Relaxed structures from a DFT study of interstitial P in Sb2S3 (Pnma)

They can include metastable forms and reference structures, such as a clean host or a free molecule. Learned potentials proposed many of the starting structures, and made any amorphous part.

A periodic cell (PS72Sb48, charge +4, atomic moments summing to 0.5 μB), relaxed in r2SCAN+rVV10:
121
Lattice="0 11.4668 -11.2231 0 -11.4668 -11.2231 -11.522 0 -11.2231" pbc="T T T"
P -9.649 -1.386 -30.257
S -11.272 -0.29 -29.912
S -7.658 1.548 -27.052
Sb -9.647 -0.602 -26.903
S -7.686 -2.198 -26.216
Sb -9.602 2.659 -25.69
S -9.617 -5.171 -25.491
S -9.605 6.227 -25.449
S -9.604 0.371 -24.526
S -5.718 0.485 -24.243
Sb -9.62 -3.21 -23.878
Sb -5.846 -3.151 -23.92
S -11.502 3.378 -23.547
S -7.705 3.374 -23.545
S -11.515 -8.072 -23.38
S -7.705 -4.329 -22.68
Sb -3.777 1.113 -22.529
Sb -7.56 1.184 -22.431
Sb -9.588 4.52 -21.691
Sb -5.735 4.526 -21.693
Sb -9.602 -6.918 -21.646
S -9.621 -1.469 -21.365
S -2.102 -1.478 -21.41
S -5.886 -1.441 -21.401
S -9.523 9.768 -21.159
S -5.821 2.203 -20.784
S -1.941 2.241 -20.674
S -9.595 2.263 -20.737
S -9.614 -9.17 -20.63
Sb -7.379 8.567 -20.517
Sb -3.953 -2.611 -20.224
Sb -11.487 -2.603 -20.102
Sb -7.738 -2.605 -20.128
S -11.506 5.147 -19.969
S -7.681 5.181 -19.977
S -3.761 -6.303 -19.938
S -7.67 -6.248 -19.91
S -3.919 5.148 -19.95
S -7.831 10.979 -18.75
S -3.934 -0.563 -18.616
S -11.5 -0.548 -18.588
S -7.734 -0.546 -18.605
Sb -7.67 -8.277 -18.387
Sb -7.712 3.195 -18.368
Sb -0.016 3.209 -18.388
Sb -11.484 3.168 -18.32
Sb -3.883 3.184 -18.307
S -9.658 8.232 -18.177
S -1.897 -3.406 -17.805
S -5.793 8.041 -17.813
S -9.612 -3.483 -17.742
S -5.82 -3.457 -17.741
S -9.605 -7.153 -17.134
S -5.7 -7.151 -17.148
S -1.855 -7.135 -17.103
S -9.598 4.335 -17.129
S -5.818 4.33 -17.114
S -1.992 4.322 -17.133
Sb -9.609 -1.173 -16.855
Sb -5.788 -1.114 -16.907
Sb -2.047 -1.171 -16.824
Sb -5.72 10.255 -16.783
Sb -3.817 -4.532 -16.135
Sb -3.906 6.92 -16.149
Sb -7.65 -4.582 -16.04
Sb -0.002 -4.47 -16.029
Sb -7.732 6.971 -16.005
S -3.793 -10.012 -15.776
S -11.496 1.438 -15.785
S -7.711 1.436 -15.796
S -3.892 1.456 -15.782
S -0.029 1.565 -15.811
S -3.764 -2.211 -15.161
S -3.937 9.226 -15.136
S -7.714 -2.343 -14.953
S -0.038 -2.187 -14.976
S -11.507 -2.348 -14.942
Sb -5.718 -8.918 -14.462
Sb -1.887 -8.927 -14.491
Sb -9.601 2.49 -14.47
Sb -5.81 2.537 -14.512
S -1.818 -5.132 -14.365
Sb -1.981 2.552 -14.432
S -5.893 6.325 -14.361
S -5.652 -5.182 -14.315
S -2.05 6.271 -14.332
Sb -9.603 -3.049 -13.114
S -1.858 -10.971 -12.986
S -5.816 0.51 -12.987
S -1.972 0.485 -13.007
S -9.597 0.481 -12.93
Sb -2.085 8.291 -12.858
Sb -5.612 -3.164 -12.814
Sb -1.879 -3.163 -12.684
S -3.822 -8.075 -12.255
S -7.693 3.421 -12.156
S -3.866 3.419 -12.247
S -7.544 -4.205 -11.563
S -0.15 7.185 -11.642
S -3.749 -4.354 -11.524
S -0.006 -4.331 -11.46
S -3.961 7.136 -11.532
Sb -3.914 1.144 -11.285
Sb -7.696 1.157 -11.166
Sb -0.127 1.194 -11.207
Sb -0.007 -10.32 -11.137
Sb -1.943 4.545 -10.462
Sb -1.902 -6.957 -10.433
Sb -5.788 4.523 -10.427
S -5.562 -1.439 -10.219
S -1.847 -1.454 -10.147
S -1.861 2.218 -9.552
S -5.738 2.263 -9.434
Sb -0.606 8.145 -9.331
Sb -3.735 -2.572 -8.9
S -0.034 -6.241 -8.693
S -3.782 -0.542 -7.36
Sb -3.793 3.191 -7.1
S -1.887 -3.452 -6.516
Sb -1.928 -1.118 -5.655
Sb -0.033 -4.592 -4.805

A periodic cell (PS36Sb24, charge +4, atomic moments summing to 0.7 μB), relaxed in r2SCAN+rVV10:
61
Lattice="0 0 -11.2231 0 -11.4668 0 -11.522 0 0" pbc="T T T"
Sb -7.633 -10.273 -11.119
Sb -0.098 -10.268 -11.121
Sb -9.615 -6.941 -10.496
Sb -5.776 -6.912 -10.389
Sb -1.94 -6.902 -10.392
S -9.617 -1.585 -10.364
S -5.751 -1.465 -10.174
S -1.946 -1.474 -10.179
S -5.742 -9.228 -9.502
S -1.967 -9.223 -9.511
S -9.623 -9.149 -9.424
Sb -0.018 -2.752 -9.183
Sb -7.664 -2.749 -9.189
Sb -3.841 -2.602 -8.866
S -3.854 -6.288 -8.676
S -7.65 -6.242 -8.733
S -0.059 -6.232 -8.736
S -11.306 -0.584 -7.586
S -7.891 -0.575 -7.591
S -3.832 -0.523 -7.411
Sb -11.509 -8.233 -7.176
Sb -7.681 -8.244 -7.169
Sb -3.838 -8.27 -7.032
S -9.582 -3.362 -6.789
P -9.594 -1.327 -6.701
S -5.777 -3.428 -6.632
S -1.863 -3.428 -6.635
S -9.589 -7.097 -5.963
S -5.768 -7.152 -5.866
S -1.893 -7.155 -5.866
Sb -5.68 -1.177 -5.641
Sb -1.979 -1.176 -5.642
Sb -3.796 -4.541 -5.012
Sb -11.505 -4.564 -4.788
Sb -7.625 -4.565 -4.793
S -11.415 -10.007 -4.574
S -7.839 -9.997 -4.576
S -3.881 -10.014 -4.52
Sb -9.608 -0.536 -4.192
S -3.827 -2.194 -4.021
S -0.035 -2.253 -3.785
S -7.62 -2.249 -3.795
Sb -5.765 -8.979 -3.169
Sb -9.632 -8.742 -3.198
S -5.724 -5.133 -3.161
S -1.905 -5.13 -3.161
Sb -1.996 -8.979 -3.142
S -9.581 -5.238 -3.076
S -5.836 -11.034 -1.748
S -1.887 -11.042 -1.748
S -9.619 -10.878 -1.743
Sb -9.571 -3.21 -1.548
Sb -5.676 -3.159 -1.538
Sb -1.95 -3.157 -1.522
S -3.853 -8.154 -1.199
S -7.697 -8.052 -0.99
S -0.019 -8.048 -0.993
S -3.809 -4.37 -0.332
S -7.579 -4.325 -0.336
S -0.022 -4.32 -0.333
Sb -3.867 -10.372 -0.066

A periodic cell (PS36Sb24, charge +5), relaxed in HSE06 with forces of up to 0.11 eV/Å left:
61
Lattice="0 0 -11.2231 0 -11.4668 0 -11.522 0 0" pbc="T T T"
Sb -7.58 -10.315 -11.074
Sb -0.142 -10.306 -11.117
Sb -1.948 -7.066 -10.503
Sb -9.582 -7.01 -10.503
Sb -5.761 -7.028 -10.489
S -1.986 -1.566 -10.277
S -5.645 -1.599 -10.085
S -9.979 -1.817 -9.905
S -5.811 -9.329 -9.555
S -1.889 -9.348 -9.55
S -9.623 -9.199 -9.452
Sb -0.381 -3.314 -9.481
Sb -3.765 -2.638 -8.903
S -3.855 -6.446 -8.817
S -7.646 -6.303 -8.809
S -0.04 -6.344 -8.821
Sb -7.364 -2.885 -8.754
P -9.888 -1.441 -7.817
S -8.007 -0.589 -7.787
S -3.71 -0.584 -7.392
S -11.389 -0.253 -7.318
Sb -11.49 -8.232 -7.151
Sb -7.683 -8.232 -7.162
Sb -3.839 -8.296 -7.046
S -9.75 -3.259 -6.93
S -5.858 -3.337 -6.706
S -1.828 -3.415 -6.511
S -9.579 -7.106 -5.955
S -5.736 -7.153 -5.918
S -1.945 -7.134 -5.914
Sb -5.5 -1.113 -5.683
Sb -1.905 -1.168 -5.536
Sb -3.767 -4.607 -4.964
Sb -0.048 -4.441 -4.9
S -7.738 -9.965 -4.657
Sb -7.68 -4.565 -4.658
S -3.888 -10.08 -4.568
S -0.002 -9.935 -4.593
Sb -9.66 -0.576 -4.401
S -3.893 -2.215 -4.066
S -0.025 -2.27 -3.701
S -7.728 -2.299 -3.603
Sb -5.796 -9.045 -3.25
S -1.947 -5.121 -3.25
Sb -1.972 -9.018 -3.176
Sb -9.614 -8.883 -3.21
S -5.735 -5.127 -3.173
S -9.559 -5.235 -3.027
S -9.621 -11.156 -2.083
S -5.814 -11.064 -1.765
S -1.923 -11.071 -1.779
Sb -9.356 -3.217 -1.685
Sb -2.059 -3.179 -1.553
Sb -5.659 -3.196 -1.451
S -11.507 -8.177 -1.076
S -3.856 -8.199 -1.084
S -7.747 -8.198 -1.028
S -0.169 -4.414 -0.487
S -3.822 -4.485 -0.365
S -7.54 -4.299 -0.326
Sb -3.872 -10.466 -0.168

A periodic cell (PS36Sb24, charge +4, net moment 1 μB), relaxed in HSE06:
61
Lattice="0 0 -11.2231 0 -11.4668 0 -11.522 0 0" pbc="T T T"
Sb -5.795 -6.939 -10.643
Sb -9.616 -6.925 -10.4
Sb -1.961 -6.938 -10.409
S -1.792 -1.464 -10.168
S -9.758 -1.435 -10.164
S -5.754 -1.453 -10.11
Sb -0.015 -10.918 -9.791
S -5.782 -9.258 -9.641
S -9.585 -9.224 -9.409
S -1.975 -9.224 -9.398
S -7.696 -6.362 -8.804
S -3.866 -6.361 -8.802
Sb -11.514 -2.699 -8.818
Sb -3.873 -2.471 -8.764
S -0.016 -6.247 -8.704
Sb -7.63 -2.462 -8.746
S -11.521 -0.621 -7.361
S -3.778 -0.458 -7.338
S -7.722 -0.444 -7.334
Sb -3.888 -8.28 -7.152
Sb -11.519 -8.229 -7.158
Sb -7.632 -8.284 -7.143
S -5.76 -3.296 -6.794
S -9.591 -3.399 -6.592
S -1.895 -3.407 -6.582
S -5.762 -7.105 -5.967
S -9.54 -7.157 -5.945
S -1.97 -7.167 -5.939
Sb -5.744 -1.104 -5.677
Sb -9.509 -1.206 -5.503
Sb -1.982 -1.205 -5.512
Sb -11.494 -4.502 -4.891
Sb -7.653 -4.538 -4.78
Sb -3.808 -4.544 -4.783
S -0.038 -9.866 -4.738
S -7.698 -9.994 -4.553
S -3.89 -9.998 -4.554
S -7.635 -2.24 -3.913
S -3.866 -2.244 -3.925
S -11.503 -2.317 -3.828
Sb -9.62 -8.757 -3.559
Sb -1.969 -8.757 -3.551
Sb -5.787 -8.899 -3.259
S -1.939 -5.197 -3.153
S -9.531 -5.193 -3.148
S -5.737 -5.133 -3.09
S -9.84 -10.88 -1.963
S -1.723 -10.889 -1.957
S -5.781 -10.935 -1.779
Sb -9.568 -3.243 -1.568
Sb -1.882 -3.237 -1.575
Sb -5.727 -3.207 -1.434
S -0.021 -8.111 -1.168
P -0.021 -10.14 -1.062
S -7.734 -8.057 -1.015
S -3.823 -8.059 -1.022
S -11.487 -4.358 -0.377
S -7.653 -4.312 -0.264
S -3.787 -4.305 -0.274
Sb -7.618 -10.276 -0.01
Sb -3.944 -10.281 -0.025

A periodic cell (PS36Sb24, charge +3), relaxed in HSE06:
61
Lattice="0 0 -11.2231 0 -11.4668 0 -11.522 0 0" pbc="T T T"
Sb -5.78 -6.907 -10.667
Sb -9.585 -6.856 -10.482
Sb -1.969 -6.869 -10.491
S -9.723 -1.472 -10.109
S -1.825 -1.49 -10.105
S -5.766 -1.426 -10.091
Sb -0.005 -10.812 -9.734
S -5.779 -9.231 -9.679
S -9.53 -9.143 -9.502
S -2.013 -9.143 -9.494
S -7.676 -6.33 -8.834
S -3.876 -6.329 -8.833
S -0.007 -6.25 -8.775
Sb -0.001 -2.698 -8.783
Sb -7.651 -2.47 -8.772
Sb -3.88 -2.489 -8.781
S -7.729 -0.496 -7.288
S -3.786 -0.511 -7.295
Sb -7.636 -8.268 -7.199
Sb -3.877 -8.264 -7.208
Sb -11.512 -8.213 -7.202
S -11.511 -0.73 -7.2
S -5.76 -3.366 -6.688
S -9.566 -3.465 -6.515
S -1.923 -3.466 -6.52
S -9.548 -7.144 -6
S -5.759 -7.106 -6.007
S -1.952 -7.15 -6
Sb -5.748 -1.168 -5.621
Sb -9.545 -1.245 -5.476
Sb -1.954 -1.245 -5.488
S -0.039 -9.848 -4.77
Sb -7.647 -4.567 -4.774
Sb -3.829 -4.574 -4.758
Sb -11.498 -4.547 -4.849
S -7.705 -9.991 -4.577
S -3.878 -9.989 -4.588
S -11.511 -2.353 -3.795
S -7.62 -2.31 -3.84
S -3.882 -2.307 -3.848
Sb -9.618 -8.756 -3.564
Sb -1.969 -8.751 -3.568
Sb -5.784 -8.893 -3.304
S -9.544 -5.214 -3.108
S -1.937 -5.214 -3.101
S -5.737 -5.21 -3.032
S -9.854 -10.834 -1.972
S -1.719 -10.837 -1.962
S -5.771 -10.917 -1.814
Sb -9.569 -3.247 -1.56
Sb -1.891 -3.241 -1.553
Sb -5.732 -3.238 -1.484
S -0.019 -8.043 -1.208
S -7.718 -8.033 -1.074
S -3.83 -8.035 -1.071
P -0.022 -10.081 -1.022
S -11.49 -4.341 -0.344
S -7.664 -4.298 -0.249
S -3.796 -4.29 -0.247
Sb -3.923 -10.255 -0.061
Sb -7.624 -10.244 -0.047

A periodic cell (PS36Sb24, charge +2, net moment 1 μB), relaxed in HSE06 with forces of up to 0.12 eV/Å left:
61
Lattice="0 0 -11.2231 0 -11.4668 0 -11.522 0 0" pbc="T T T"
Sb -5.76 -6.909 -10.689
Sb -1.954 -6.854 -10.469
Sb -9.571 -6.841 -10.506
S -9.697 -1.451 -10.068
S -1.85 -1.466 -10.067
S -5.761 -1.432 -10.087
Sb -11.516 -10.695 -9.666
S -5.776 -9.229 -9.714
S -9.457 -9.136 -9.56
S -2.081 -9.131 -9.499
S -11.504 -6.306 -8.789
S -7.661 -6.332 -8.846
S -3.881 -6.309 -8.826
Sb -11.52 -2.692 -8.824
Sb -7.649 -2.505 -8.796
Sb -3.865 -2.51 -8.813
S -3.802 -0.552 -7.284
S -7.708 -0.538 -7.287
Sb -7.608 -8.269 -7.199
Sb -3.92 -8.242 -7.175
S -11.519 -0.755 -7.198
Sb -11.502 -8.269 -7.15
S -5.76 -3.422 -6.618
S -9.569 -3.486 -6.511
S -1.93 -3.495 -6.5
S -9.525 -7.183 -6.022
S -2.043 -7.154 -5.972
S -5.794 -7.089 -5.979
Sb -5.75 -1.202 -5.6
Sb -9.55 -1.257 -5.501
Sb -1.962 -1.265 -5.487
S -0.016 -9.863 -4.783
Sb -11.508 -4.569 -4.829
Sb -7.649 -4.577 -4.767
Sb -3.837 -4.594 -4.781
S -7.705 -10.015 -4.585
S -3.859 -10.005 -4.604
S -11.511 -2.363 -3.795
S -7.631 -2.325 -3.817
S -3.871 -2.331 -3.82
Sb -9.616 -8.757 -3.602
Sb -1.995 -8.722 -3.626
Sb -5.799 -8.909 -3.32
S -9.56 -5.21 -3.077
S -1.928 -5.208 -3.082
S -5.745 -5.222 -3.017
S -9.878 -10.798 -1.939
S -1.704 -10.798 -1.94
S -5.756 -10.925 -1.845
Sb -9.572 -3.23 -1.557
Sb -1.893 -3.22 -1.57
Sb -5.731 -3.232 -1.508
S -0.016 -7.978 -1.222
S -7.683 -8.028 -1.118
S -3.828 -8.018 -1.105
P -0.032 -10.011 -0.981
S -11.496 -4.302 -0.318
S -3.794 -4.271 -0.257
S -7.666 -4.279 -0.248
Sb -7.627 -10.234 -0.069
Sb -3.906 -10.239 -0.099

A periodic cell (PS36Sb24, charge +1), relaxed in HSE06:
61
Lattice="0 0 -11.2231 0 -11.4668 0 -11.522 0 0" pbc="T T T"
Sb -9.535 -6.881 -10.484
Sb -5.723 -6.902 -10.51
Sb -1.847 -6.866 -10.518
S -9.729 -1.457 -10.097
S -6.155 -1.543 -10.097
S -1.516 -1.265 -10.141
S -1.885 -9.117 -9.565
S -9.574 -9.113 -9.493
S -5.712 -9.133 -9.521
P -3.422 -1.032 -9.366
Sb -4.583 -3.296 -9.288
Sb -7.953 -2.67 -8.916
S -3.766 -6.293 -8.763
S -11.492 -6.218 -8.758
Sb -11.496 -2.629 -8.771
S -7.636 -6.236 -8.746
S -3.581 -0.304 -7.425
S -7.815 -0.663 -7.302
S -11.505 -0.605 -7.263
Sb -11.478 -8.194 -7.226
Sb -7.634 -8.219 -7.237
Sb -3.789 -8.244 -7.174
S -1.966 -3.447 -6.552
S -5.765 -3.443 -6.548
S -9.662 -3.451 -6.414
S -9.551 -7.153 -5.958
S -5.716 -7.153 -5.953
S -1.873 -7.143 -5.936
Sb -5.944 -1.239 -5.551
Sb -1.93 -1.207 -5.586
Sb -9.661 -1.133 -5.575
Sb -7.688 -4.593 -4.813
Sb -0.007 -4.568 -4.821
Sb -3.836 -4.54 -4.828
S -11.506 -9.988 -4.593
S -7.676 -10.025 -4.616
S -3.833 -9.989 -4.571
S -7.613 -2.278 -3.875
S -3.891 -2.317 -3.796
S -0.06 -2.334 -3.783
Sb -9.582 -8.948 -3.339
Sb -5.764 -8.946 -3.337
Sb -1.904 -8.91 -3.331
S -5.783 -5.192 -3.062
S -9.573 -5.138 -3.092
S -1.965 -5.161 -3.031
S -9.556 -10.909 -1.792
S -5.774 -10.919 -1.787
S -1.881 -10.88 -1.798
Sb -5.842 -3.153 -1.675
Sb -1.821 -3.074 -1.744
Sb -9.609 -3.18 -1.507
S -11.473 -7.932 -1.066
S -3.834 -7.864 -1.116
S -7.652 -7.988 -1.007
S -7.723 -4.291 -0.303
S -0.003 -4.206 -0.325
S -3.864 -4.146 -0.338
Sb -11.51 -10.165 -0.07
Sb -7.688 -10.242 -0.068
Sb -3.839 -10.111 -0.114

A periodic cell (PS36Sb24, net moment 1 μB), relaxed in HSE06:
61
Lattice="0 0 -11.2231 0 -11.4668 0 -11.522 0 0" pbc="T T T"
Sb -3.857 -10.512 -11.203
Sb -7.705 -10.215 -11.141
Sb -0.002 -10.204 -11.13
Sb -9.579 -6.883 -10.337
Sb -1.846 -6.827 -10.252
Sb -5.798 -6.832 -10.223
S -5.803 -1.507 -10.161
S -1.941 -1.504 -10.156
S -9.63 -1.474 -10.133
S -9.596 -9.16 -9.419
S -5.758 -9.082 -9.254
S -1.874 -9.083 -9.274
Sb -7.724 -2.569 -8.89
Sb -3.87 -2.557 -8.906
Sb -0.015 -2.561 -8.883
S -7.777 -6.251 -8.509
S -11.385 -6.244 -8.506
S -3.815 -6.189 -8.526
S -7.67 -0.576 -7.391
S -3.864 -0.574 -7.386
S -0.05 -0.564 -7.388
Sb -3.818 -8.289 -7.195
Sb -11.471 -8.295 -7.1
Sb -7.674 -8.308 -7.096
S -9.604 -3.432 -6.65
S -5.755 -3.456 -6.6
S -1.947 -3.451 -6.605
S -5.757 -7.264 -5.837
S -1.861 -7.275 -5.814
S -9.565 -7.272 -5.731
Sb -5.8 -1.204 -5.655
Sb -1.941 -1.201 -5.66
Sb -9.626 -1.198 -5.636
Sb -11.507 -4.539 -4.856
Sb -7.717 -4.546 -4.869
Sb -3.85 -4.524 -4.866
S -3.864 -10.09 -4.562
S -11.429 -10.228 -4.52
S -7.804 -10.237 -4.539
S -11.51 -2.278 -3.92
S -7.72 -2.285 -3.919
S -3.851 -2.3 -3.875
Sb -5.817 -8.982 -3.407
Sb -1.897 -8.986 -3.422
Sb -9.605 -9.023 -3.347
S -5.831 -5.129 -3.153
S -9.606 -5.171 -3.117
S -1.853 -5.12 -3.142
S -3.838 -7.457 -2.288
S -5.715 -10.871 -1.67
S -1.98 -10.862 -1.667
S -9.592 -10.897 -1.587
Sb -9.594 -3.209 -1.572
Sb -5.766 -3.193 -1.576
Sb -1.893 -3.184 -1.566
S -0.06 -7.957 -0.856
S -7.594 -7.955 -0.834
P -3.822 -8.021 -0.374
S -3.828 -4.29 -0.36
S -11.502 -4.29 -0.317
S -7.679 -4.294 -0.325

A periodic cell (PS36Sb24, charge -1), relaxed in HSE06:
61
Lattice="0 0 -11.2231 0 -11.4668 0 -11.522 0 0" pbc="T T T"
Sb -3.842 -10.471 -11.167
Sb -11.518 -10.207 -11.137
Sb -7.692 -10.205 -11.13
Sb -5.751 -6.851 -10.32
Sb -1.856 -6.857 -10.332
Sb -9.567 -6.859 -10.237
S -5.802 -1.527 -10.154
S -1.945 -1.523 -10.152
S -9.632 -1.496 -10.118
S -9.589 -9.161 -9.385
S -1.855 -9.072 -9.254
S -5.785 -9.062 -9.246
Sb -7.725 -2.599 -8.882
Sb -3.872 -2.575 -8.9
Sb -0.02 -2.584 -8.874
S -3.815 -6.189 -8.558
S -11.38 -6.227 -8.474
S -7.781 -6.224 -8.468
S -7.663 -0.593 -7.402
S -3.865 -0.583 -7.393
S -0.059 -0.574 -7.399
Sb -3.814 -8.257 -7.205
Sb -11.48 -8.271 -7.085
Sb -7.671 -8.276 -7.101
S -9.604 -3.439 -6.659
S -5.754 -3.462 -6.598
S -1.952 -3.453 -6.6
S -5.744 -7.254 -5.817
S -1.889 -7.246 -5.808
S -9.577 -7.284 -5.682
Sb -5.808 -1.203 -5.659
Sb -1.94 -1.196 -5.663
Sb -9.626 -1.183 -5.635
Sb -11.502 -4.541 -4.861
Sb -7.727 -4.548 -4.879
Sb -3.854 -4.528 -4.852
S -11.413 -10.283 -4.565
S -7.817 -10.305 -4.573
S -3.864 -10.092 -4.552
S -11.513 -2.277 -3.927
S -7.721 -2.281 -3.932
S -3.851 -2.298 -3.87
Sb -9.606 -9.081 -3.409
Sb -5.817 -8.969 -3.396
Sb -1.899 -8.969 -3.404
S -5.846 -5.112 -3.152
S -9.609 -5.154 -3.117
S -1.848 -5.114 -3.136
S -3.864 -7.473 -2.351
S -9.594 -10.917 -1.566
S -5.69 -10.857 -1.641
S -1.985 -10.865 -1.643
Sb -9.595 -3.186 -1.573
Sb -5.77 -3.175 -1.577
Sb -1.889 -3.173 -1.573
S -7.604 -7.961 -0.833
S -0.041 -7.96 -0.843
P -3.816 -8.002 -0.39
S -3.832 -4.289 -0.373
S -11.497 -4.282 -0.33
S -7.687 -4.28 -0.338

A periodic cell (PS36Sb24, charge -2, net moment 1 μB), relaxed in HSE06:
61
Lattice="0 0 -11.2231 0 -11.4668 0 -11.522 0 0" pbc="T T T"
Sb -9.695 -7.026 -10.569
Sb -1.961 -7.029 -10.63
Sb -5.907 -6.878 -10.58
S -6.143 -1.232 -10.463
S -1.779 -1.393 -10.292
S -9.686 -1.43 -10.171
S -1.879 -9.312 -9.686
S -5.792 -9.18 -9.661
S -9.626 -9.212 -9.515
Sb -4.225 -3.019 -9.273
Sb -7.696 -2.475 -9.097
Sb -0.081 -2.494 -8.983
P -3.862 -6.694 -8.948
S -0.054 -6.37 -8.837
S -7.69 -6.3 -8.821
S -3.141 -4.978 -8.103
S -7.715 -0.563 -7.373
Sb -11.469 -8.317 -7.273
Sb -7.651 -8.285 -7.262
S -0.011 -0.552 -7.331
S -3.874 -0.611 -7.243
Sb -3.812 -8.499 -7.123
S -9.598 -3.475 -6.481
S -5.824 -3.425 -6.455
S -1.808 -3.28 -6.336
S -9.57 -7.18 -6.067
S -5.68 -7.201 -6.05
S -1.921 -7.284 -6
Sb -9.642 -1.185 -5.69
Sb -5.742 -1.119 -5.643
Sb -2.069 -1.013 -5.531
Sb -3.785 -4.433 -4.866
Sb -7.648 -4.536 -4.812
S -7.663 -9.948 -4.651
Sb -0.011 -4.522 -4.724
S -0.032 -9.995 -4.605
S -3.884 -9.984 -4.49
S -3.853 -2.197 -3.831
S -7.713 -2.366 -3.707
S -11.467 -2.321 -3.68
Sb -9.624 -9.002 -3.264
Sb -5.84 -8.866 -3.323
Sb -1.912 -8.918 -3.312
S -5.691 -5.176 -3.082
S -9.599 -5.245 -3.03
S -1.963 -5.142 -3.025
S -9.571 -11.079 -1.93
S -5.809 -10.899 -1.864
S -1.921 -10.963 -1.841
Sb -9.62 -3.198 -1.65
Sb -5.878 -3.15 -1.648
Sb -1.83 -3.119 -1.49
S -7.779 -8.071 -1.16
S -11.432 -8.181 -1.142
S -3.845 -8.097 -1.106
S -11.52 -4.288 -0.295
S -7.656 -4.272 -0.311
Sb -7.672 -10.352 -0.15
S -3.872 -4.259 -0.245
Sb -0.038 -10.441 -0.11
Sb -3.869 -10.312 -0.077

A periodic cell (PS36Sb24, charge -3), relaxed in HSE06:
61
Lattice="0 0 -11.2231 0 -11.4668 0 -11.522 0 0" pbc="T T T"
Sb -7.482 -10.272 -11.199
Sb -3.912 -10.333 -11.02
Sb -2.149 -7.136 -10.679
Sb -9.751 -7.02 -10.469
S -6.164 -1.375 -10.532
S -1.795 -1.529 -10.308
Sb -5.932 -5.944 -10.189
S -9.753 -1.45 -10.243
S -5.714 -9.294 -9.595
S -1.889 -9.337 -9.573
S -9.453 -9.161 -9.403
Sb -4.417 -3.475 -9.342
Sb -7.787 -2.419 -9.107
Sb -0.068 -2.571 -8.991
P -3.938 -6.801 -8.882
S -11.498 -6.365 -8.796
S -7.75 -6.03 -8.507
S -3.045 -5.12 -8.086
S -7.762 -0.497 -7.481
S -0.054 -0.563 -7.413
Sb -11.4 -8.338 -7.265
S -3.89 -0.598 -7.342
Sb -7.576 -8.18 -7.221
Sb -3.79 -8.61 -7.007
S -5.874 -3.413 -6.584
S -9.574 -3.423 -6.52
S -1.861 -3.235 -6.423
S -1.879 -7.329 -6.031
S -9.522 -7.204 -5.984
S -5.582 -7.206 -5.944
Sb -5.783 -1.087 -5.827
Sb -9.801 -1.131 -5.722
Sb -2.172 -0.98 -5.545
Sb -7.714 -4.535 -4.917
Sb -3.769 -4.432 -4.887
Sb -0.099 -4.504 -4.829
S -11.499 -10.014 -4.685
S -7.615 -9.941 -4.574
S -3.813 -10.04 -4.429
S -11.487 -2.267 -3.85
S -3.906 -2.158 -3.919
S -7.693 -2.379 -3.716
Sb -1.841 -9.025 -3.323
Sb -9.54 -9 -3.206
S -9.666 -5.208 -3.151
S -5.708 -5.173 -3.174
Sb -5.859 -8.878 -3.137
S -1.96 -5.074 -3.121
S -9.606 -11.095 -1.919
S -1.77 -11.028 -1.846
S -5.737 -10.937 -1.767
Sb -6.005 -3.107 -1.843
Sb -9.718 -3.175 -1.74
Sb -1.838 -3.032 -1.33
S -7.696 -8.129 -1.242
S -3.776 -8.217 -1.058
S -11.374 -8.133 -1.026
S -7.779 -4.234 -0.481
S -3.708 -4.377 -0.378
S -11.509 -4.342 -0.344
Sb -11.462 -10.487 -0.234

A periodic cell (PS36Sb24, charge +5), relaxed in DD-RSH-CAM with forces of up to 0.10 eV/Å left:
61
Lattice="0 0 -11.2231 0 -11.4668 0 -11.522 0 0" pbc="T T T"
Sb -7.584 -10.32 -11.077
Sb -0.139 -10.312 -11.122
Sb -1.95 -7.067 -10.505
Sb -9.582 -7.008 -10.503
Sb -5.76 -7.027 -10.491
S -1.984 -1.569 -10.278
S -5.65 -1.599 -10.093
S -9.973 -1.816 -9.902
S -5.81 -9.331 -9.553
S -1.891 -9.351 -9.549
S -9.624 -9.202 -9.453
Sb -0.378 -3.321 -9.47
Sb -3.77 -2.642 -8.905
S -3.854 -6.442 -8.814
S -7.647 -6.3 -8.808
S -0.04 -6.341 -8.82
Sb -7.376 -2.897 -8.772
P -9.88 -1.436 -7.818
S -8.002 -0.59 -7.791
S -3.717 -0.583 -7.396
S -11.377 -0.247 -7.314
Sb -7.682 -8.233 -7.159
Sb -11.488 -8.232 -7.146
Sb -3.837 -8.297 -7.044
S -9.75 -3.257 -6.938
S -5.857 -3.346 -6.708
S -1.829 -3.418 -6.516
S -5.737 -7.151 -5.913
S -9.578 -7.1 -5.95
S -1.943 -7.132 -5.908
Sb -5.51 -1.116 -5.684
Sb -1.91 -1.168 -5.54
Sb -3.769 -4.605 -4.967
Sb -0.045 -4.444 -4.894
S -7.742 -9.965 -4.661
Sb -7.675 -4.558 -4.666
S -3.888 -10.082 -4.573
S -0.002 -9.932 -4.595
Sb -9.656 -0.573 -4.403
S -3.891 -2.211 -4.064
S -0.025 -2.268 -3.697
S -7.724 -2.293 -3.602
Sb -5.796 -9.046 -3.249
Sb -1.972 -9.018 -3.174
Sb -9.616 -8.876 -3.211
S -5.736 -5.126 -3.173
S -1.945 -5.124 -3.248
S -9.561 -5.235 -3.029
S -9.621 -11.151 -2.078
S -5.813 -11.067 -1.764
S -1.923 -11.075 -1.778
Sb -9.369 -3.218 -1.682
Sb -2.056 -3.176 -1.551
Sb -5.66 -3.189 -1.449
S -11.509 -8.176 -1.079
S -3.857 -8.198 -1.083
S -7.746 -8.195 -1.03
S -0.161 -4.418 -0.484
S -3.822 -4.488 -0.364
S -7.543 -4.301 -0.322
Sb -3.872 -10.466 -0.154
